| formula | symmetry | system | theory | atomic volume [Å³ per atom] | experiment |
|---|---|---|---|---|---|
| Ag2S3 | Cmcm, No. 63 | - | r2SCAN+D4 | 21 | - |
| Fe2O3 (iron sesquioxide) | Pmma, No. 51 | - | r2SCAN+U | 11 | Fe2O3 (R-3c): volume = 10.09 Å³/atom (diffraction) |
| Bi2O2(TeO3) | P2_1, No. 4 | - | r2SCAN+D3 | 16 | Bi2O2(TeO3) (Aem2): volume = 16.48 Å³/atom (diffraction) |
| (SF2)(N3S3F3) | P1, No. 1 | - | r2SCAN+rVV10 | 16 | - |
| KAlSeS | I2_12_12_1, No. 24 | - | DFT (PBE) | 28 | - |
| Cs6NaBiTe | P-6, No. 174 | - | DFT (PBE) | 63 | - |
| Sc3Zr2Pt3 | P6_3/mcm, No. 193 | - | r2SCAN meta-GGA | 20 | - |
| Hf3Ti2Pt3C | P4/mmm, No. 123 | - | r2SCAN meta-GGA | 16 | - |
| LuRhS3 | Pnma | - | r2SCAN meta-GGA | 18 | - |
| KSnI3 (potassium tin triiodide) | Cmcm, No. 63 | - | r2SCAN meta-GGA | 42 | - |
| LuSF | P2_13, No. 198 | - | DFT (PBE) | 18 | LuSF (R-3m): volume = 18.72 Å³/atom (diffraction) |
| LaCuCl4 | I41/a | - | r2SCAN+rVV10 | 24 | - |
| Cs4PtCO3 | P-6m2, No. 187 | - | r2SCAN+rVV10 | 26 | - |
| Fe3CoB4 | Pmm2, No. 25 | - | r2SCAN meta-GGA | 8 | - |
| Sc3B5C | P-62m, No. 189 | - | r2SCAN meta-GGA | 10 | - |
| Cs2NaYI6 | Fm-3m, No. 225 | - | r2SCAN+rVV10 | 44 | - |
| CaCuSbF | P4/nmm, No. 129 | - | r2SCAN meta-GGA | 19 | - |
| Ba5Bi3 | P6_3/mcm, No. 193 | nonmagnetic calculation | r2SCAN meta-GGA | 46 | - |
| KMgAs | P4/nmm | - | r2SCAN+rVV10 | 26 | - |
| Rb2CoH5 | P4/mmm, No. 123 | - | r2SCAN meta-GGA | 16 | - |
| Mn3Fe5Co8 | R-3m | - | r2SCAN meta-GGA | 11 | - |
| Fe3ZnN | R-3m, No. 166 | - | r2SCAN meta-GGA | 11 | - |
| Fe3V3O10 | P-1, No. 2 | - | r2SCAN+U | 10 | - |
| NbGaSb | P4/nmm | - | r2SCAN meta-GGA | 19 | - |
| Rb2PdSe6 | P-4, No. 81 | - | r2SCAN+rVV10 | 30 | - |
| KPtSb | P2_13, No. 198 | - | r2SCAN meta-GGA | 30 | - |
| IrCd2 | P4/mmm, No. 123 | - | r2SCAN meta-GGA | 21 | - |
| TaCo3H | P6_3/mmc, No. 194 | - | r2SCAN meta-GGA | 10 | - |
| CrHf(BO3)2 | P-1, No. 2 | - | DFT (PBE) | 11 | - |
| GaBN2 | I-42d, No. 122 | - | DFT (PBE) | 8 | - |
| YAuGa | P6_3/mmc, No. 194 | - | r2SCAN meta-GGA | 21 | - |
| Y5Cu4Si4Br2 | P-3m1, No. 164 | - | DFT (PBE) | 22 | - |